{"formula": "C6H5ClN2O2", "sg": "Pc", "case": "external pressure of 1 GPa", "xc": "r2SCAN+D3(BJ)", "volume [Å³/atom]": 9.8, "lab value": "C6H5ClN2O2 (Pc) at ambient pressure: volume = 11.31 Å³/atom (293 K, diffraction)"}
{"formula": "double perovskite NaLa2TaO6", "xc": "PET-OMAD-S (machine-learned potential)", "volume [Å³/atom]": 14.1}
{"formula": "ordered HfSe1.75Te0.25", "sg": "P3m1", "xc": "rVV10", "volume [Å³/atom]": 26.4}
{"formula": "ilmenite CdSnO3", "xc": "DFT-HSE06", "volume [Å³/atom]": 13.1}
{"formula": "Tl2AsBi", "sg": "I-42d", "case": "-2.4% biaxial strain in the (110) plane", "xc": "DFT-PBEsol", "volume [Å³/atom]": 34.1}
{"formula": "Ge5Si2", "sg": "R3m", "xc": "GFN1-xTB (tight binding)", "volume [Å³/atom]": 23.6}
{"formula": "Co2AuSn4", "sg": "R-3m", "case": "at 2.5 GPa", "xc": "PET-OMat-S (machine-learned potential)", "volume [Å³/atom]": 19.4}
{"formula": "YPd2Ge2", "sg": "I4/mmm", "xc": "PET-MAD-S 1.6 (machine-learned potential)", "volume [Å³/atom]": 18.1}
{"formula": "TaNiGa", "sg": "Cmcm", "case": "-3% biaxial strain in the (010) plane", "xc": "DFT-PBEsol", "volume [Å³/atom]": 13.7}
{"formula": "C6Br6", "sg": "P21/c", "xc": "r2SCAN+D3(BJ)", "volume [Å³/atom]": 21.0}
{"formula": "ordered Rb1.5KLi0.5As", "sg": "R-3m", "xc": "DFT-HSE06", "volume [Å³/atom]": 34.7}
{"formula": "SnSiTe3", "sg": "P-31m", "xc": "r2SCAN+rVV10", "volume [Å³/atom]": 31.6}
{"formula": "C12H16Cl2AuN4O2", "sg": "P-1", "case": "external pressure of 2 GPa", "xc": "HSE06+D3(BJ)", "volume [Å³/atom]": 9.0}
{"formula": "Ta4Ti3", "sg": "P6/mmm", "xc": "DFT-PBEsol", "volume [Å³/atom]": 17.0}
{"formula": "C7H7ClO4", "sg": "P-1", "case": "external pressure of 0.5 GPa", "xc": "rVV10", "volume [Å³/atom]": 9.7, "lab value": "C7H7ClO4 (P-1) at ambient pressure: volume = 10.36 Å³/atom (120 K, diffraction)"}
{"formula": "Ti3MoCo2Si3", "sg": "Amm2", "case": "+2% (001) biaxial strain", "xc": "MACE-MPA-0 (machine-learned potential)", "volume [Å³/atom]": 14.0}
{"formula": "Sr4Sc2C", "sg": "I41/amd", "xc": "DFT-PBEsol", "volume [Å³/atom]": 34.5}
{"formula": "NbAuAl", "sg": "P63/mmc", "xc": "MS1", "volume [Å³/atom]": 16.5}
{"formula": "MgZnGe", "sg": "P63/mmc", "xc": "DFT (LDA)", "volume [Å³/atom]": 17.6}
{"formula": "hcp Cu", "sg": "P63/mmc", "xc": "DFT (LDA)", "volume [Å³/atom]": 10.8, "lab value": "Cu (Fm-3m): volume = 11.81 Å³/atom (diffraction)"}
{"formula": "Sn3Si4Ge7", "sg": "R3m", "case": "R3m order with 29% unlike pairs", "xc": "DFT-PBEsol", "volume [Å³/atom]": 24.2}
{"formula": "C7H3F2As", "sg": "P21/m", "xc": "rVV10", "volume [Å³/atom]": 13.1}
{"formula": "ordered CdS0.4Se0.2Te0.4", "sg": "Cm", "xc": "DFT-PBEsol", "volume [Å³/atom]": 28.9}
{"formula": "Fe4Ti3Si", "sg": "Im-3m", "case": "external pressure of 15 GPa", "xc": "DFT-PBEsol", "volume [Å³/atom]": 11.1}